Simulation summary

crystal	symmetry	system	functional	remark	result	measured
La-Sn compound LaSn	Pm-3m	-	PBEsol+U	-	near-Fermi-level density of states (DOS, window half-width ≈ 0.2 eV) 1.456 states/eV per atom; Fermi-surface average of vF 3.761 10⁵ m/s	-
yttrium indium carbide Y₂InC	P6₃/mmc	-	HSE06	-	elastic stiffness constant C33 161.5 GPa; elastic stiffness constant C44 37.50 GPa; Poisson's ratio (Voigt–Reuss–Hill average) 0.225; vL (polycrystal) 5.011 km s⁻¹; polycrystalline shear wave velocity 2.985 km s⁻¹; elastic Debye temperature θD 345.9 K	-
InB2NAs2	P3m1	-	r2SCAN	-	atomic volume 14.2 Å3/atom	-
As₂GaIn₅Sb₄	Cm	biaxial ε∥ = -0.5%, (010) plane	optPBE-vdW	-	calculated band-gap energy 0.00 eV	-
Al₂HgPo₄	I-4	biaxial ε∥ = +2%, (001) plane	r2SCAN	-	energy difference ΔE with respect to the unstrained lattice 2.591 meV atom⁻¹; mean in-plane stress σ∥ (positive = tensile) 0.569 GPa	-
Na2Ta2Se3S	P3m1	-1% biaxial strain in the (0001) plane	HSE06	-	conduction-band effective mass 0.44 m_0	-
zirconium hafnium tin selenide ZrHfSnSe₆	P3m1	-	HSE12	-	calculated Eg^dir 1.868 eV	-
calcium nickel silicide CaNiSi₂	R-3m	-	r2SCAN	-	bulk elastic modulus 92 GPa	-
lithium silver molybdenum oxide LiAgMoO₄	I-4	-	HSE06	-	calculated band-gap energy 4.32 eV	-
B₇N₄P₃	I-4m2	uniaxially strained by +2% along [100]	mBJ	-	calculated Eg^dir 1.579 eV	-
vanadium germanide V₅Ge₃	P6₃/mcm	uniaxially strained by +1% along [1-100]	PET-OMat-S (machine-learned potential)	-	energy difference ΔE with respect to the unstrained lattice 0.520 meV atom⁻¹; uniaxial tensile stress (negative in compression) 1.046 GPa	-
barium aluminum niobium oxide Ba₂AlNbO₆	Fm-3m	biaxial ε∥ = +2%, (111) plane	PBEsol	doubtful: the result may have an error that comes from the set-up or the analysis	conduction-band effective mass 1.00 m_0	-
Gd₂O₇Si₂	C2/m	-	r2SCAN	-	calculated band-gap energy 4.87 eV	-
GeBi2S2Te2	Pmm2	at 1 GPa	PET-OMat-S (machine-learned potential)	-	atomic volume 30.6 Å3/atom	-
C₆H₃F₃	C2/c	P = 3 GPa	MN12-SX	-	calculated Eg^dir 5.532 eV	-
Ba-Rh-Ir-Sn compound BaRhIrSn₂	I-4m2	-	HSE06	without LO-TO splitting	highest Γ-point phonon frequency 218 cm⁻¹	-
Rh-Co-Ru-Ni compound RhCoRu₂Ni₂	Cm	P = 8 GPa	HSE06	doubtful: the cells may be in different spin or electronic states, so their differences needn't come from the stated change	atomic volume 12.3 Å3/atom	-
C₆H₉N₃S₂	P2₁	-	r2SCAN-L	doubtful	conduction-band effective mass 3.01 m_0	-
W-Mo-Ni compound WMo₂Ni₂	I4mm	-	PET-OMat-S (machine-learned potential)	-	atomic volume 13.8 Å3/atom	-
Ni-Ru-Cu compound NiRuCu₃	Imm2	-	optB88-vdW	-	near-Fermi-level density of states (DOS, window half-width ≈ 0.2 eV) 0.895 states/eV per atom	-
CrTaF6	P4/mmm	P4/mmm order with 33% unlike pairs	PBEsol	-	near-Fermi-level density of states (DOS, window half-width ≈ 0.4 eV) 0.418 states/eV per atom; spin polarization near the Fermi level -4.22 %; highest spin moment of any atom 3.258 μB; energy relative to the Fm-3m ordering 74.28 meV atom⁻¹	-
Y-Ru-Co compound Y₂RuCo₃	R-3m	-	MS2	doubtful	ΔHf -0.24 eV per atom	-
RhAuCd2In2	P4/mmm	-	PBEsol	-	ΔHf -0.16 eV per atom	-
BaCu2S2	I4/mmm	-	PBEsol	-	unit-cell parameter a 3.840 Å; unit-cell parameter c 12.41 Å; mass per unit volume 5.965 g cm⁻³; ⟨dNN⟩ 2.535 Å; minimum distance from Cu to its nearest neighbors 2.364 Å; maximum distance from Cu to its first-shell neighbors 2.364 Å	a = 3.91 Å
tin sulfide SnS₂	-	nanosheet, strained -1.2% along both in-plane axes	HSE06@PBE	-	CBM depth below vacuum 4.86 eV	-
Al₃InSTe₅	Cm	-	rVV10	without LO-TO splitting	highest Γ-point phonon frequency 479 cm⁻¹	-
thallium erbium vanadium oxide Tl₃ErV₂O₈	P-3m1	-	PET-OMat-S (machine-learned potential)	without LO-TO splitting	highest Γ-point phonon frequency 859 cm⁻¹	-
potassium niobium oxide KNbO₃	Amm2	+1.5% [001]/[100] shear strain	PBEsol	doubtful: the cells may differ in a second way, such as a distortion that only some of them made, so their differences needn't come from the stated change	calculated band-gap energy 2.01 eV	-
C₇H₄NiO₂S₇	C2/c	P = 4 GPa	r2SCAN+D3(BJ)	-	conduction-band effective mass 2.25 m_0	-
Hg₃MgSe₂Te₂	Cmm2	-	PET-MAD-S 1.6 (machine-learned potential)	without LO-TO splitting	highest Γ-point phonon frequency 276 cm⁻¹	-
Rb5AgO2S	P4/mmm	-	MACE-MPA-0 (machine-learned potential)	-	atomic volume 32.7 Å3/atom	-
Cs3In3P2	R-3m	-	PBEsol	-	near-Fermi-level density of states (DOS, window half-width ≈ 0.2 eV) 1.104 states/eV per atom	-